{"compound": "Hf₂ZrCN₂", "space_group": "P3̄m1", "system": "+3% [0001] uniaxial strain, lateral dimensions fixed", "method": "DFT (PBEsol)", "mean distance to the nearest neighbour [Å]": 2.296, "shortest distance from N to its first shell of neighbours [Å]": 2.297, "longest distance from N to its first shell of neighbours [Å]": 2.311}
{"compound": "NaInI₂O₆", "space_group": "Pc", "system": "ε_biax = -1.5% in the (001) plane", "method": "DFT (PBEsol)", "remark": "doubtful", "mean electron mass [m_e]": 0.87}
{"compound": "ruthenium(III) bromide", "space_group": "P6₃/mcm", "system": "ε_biax = -1.2% in the (0001) plane", "method": "PBE+D3(BJ)", "density of states within about 0.2 eV of the Fermi level [states/eV per atom]": 0.727, "energy relative to the unstrained cell [meV/atom]": 1.193, "mean in-plane stress, positive in tension [GPa]": -0.448}
{"compound": "In5P2As3", "space_group": "Cm", "expt.": "In5P2As3 (alloy, F-43m): band gap 0.79 eV (film, 77 K, photoluminescence)", "method": "r²SCAN+D3(BJ)", "computed band gap [eV]": 0.48}
{"compound": "NaCoV₂O₆", "space_group": "C2/m", "method": "PBE+U", "net moment [μB/atom]": 0.20}
{"compound": "Sn2Si3Ge5", "space_group": "I-4m2", "system": "-1.5% biaxial strain in the (100) plane", "method": "MACE-MPA-0 (machine-learned potential)", "energy relative to the unstrained cell [meV/atom]": 4.015, "mean in-plane stress, positive in tension [GPa]": -1.787}
{"compound": "ordered MoSe₁.₅Te₀.₅", "space_group": "P3m1", "system": "+1.5% strain applied along the [0001] axis", "expt.": "MoSe1.5Te0.5 (alloy, P63/mmc): optical gap 1.42 eV (1 layer, photoluminescence peak)", "method": "LAK", "computed smallest direct gap [eV]": 1.167}
{"compound": "CaMn₂Sb₂", "space_group": "P3̄m1", "system": "ε_biax = -1.6% in the (0001) plane", "expt.": "unstrained CaMn2Sb2 (trigonal CaAl2Si2-type, P-3m1): ordered moment 2.8 μB (for Mn, neutron diffraction)", "method": "DFT (PBEsol)", "largest spin moment on one atom [μB]": 3.594, "energy relative to the unstrained cell [meV/atom]": 3.072, "mean in-plane stress, positive in tension [GPa]": -1.137}
{"compound": "WSe3", "space_group": "P4/mbm", "system": "+1.5% biaxial strain in the (001) plane", "method": "PBE+D3(BJ)", "energy relative to the unstrained cell [meV/atom]": 0.761, "mean in-plane stress, positive in tension [GPa]": 0.266}
{"compound": "Fe3Co2Ni", "space_group": "P4/mmm", "method": "PET-OMat-S (machine-learned potential)", "shear modulus (Hill average) [GPa]": 36.21, "Young's modulus (Hill average) [GPa]": 101.2, "elastic constant C11 [GPa]": 171.7, "elastic constant C12 [GPa]": 170.9, "elastic constant C13 [GPa]": 150.6, "elastic constant C33 [GPa]": 184.7}
{"compound": "SnAl₂HfO₆", "space_group": "P4/mmm", "system": "at 4 GPa", "method": "HSE06@PBE", "computed smallest direct gap [eV]": 3.171}
{"compound": "BaLaCu₂O₆", "space_group": "P4/mmm", "method": "DFT (r2SCAN)", "energy of formation [eV/atom]": -1.90}
{"compound": "Al₄ZrC₄", "space_group": "P3̄m1", "method": "DFT (PBE)", "volume [Å³/atom]": 11.9}
{"compound": "HfWO₅", "space_group": "Pmn2₁", "system": "-0.5% strain applied along the [001] axis", "method": "DFT (r2SCAN)", "mean electron mass [m_e]": 0.79}
{"compound": "ordered Hf₀.₅Zr₀.₅O₂", "space_group": "P2₁", "method": "DFT (PBEsol)", "density [g/cm³]": 8.059, "mean distance to the nearest neighbour [Å]": 2.075, "lattice constant a [Å]": 5.103, "lattice constant b [Å]": 5.187, "lattice constant c [Å]": 5.269, "β of the conventional cell [°]": 99.58}
{"compound": "TiAl", "space_group": "P-6m2", "method": "DFT (r2SCAN)", "remark": "without LO-TO splitting", "top optical phonon [cm-1]": 353}